C4H4CdN4O6 (P21/c): calculated and measured properties

Volume: lab: 11.09 Å³/atom (150 K, diffraction) | calculated: r2SCAN+rVV10 10.8 Å³/atom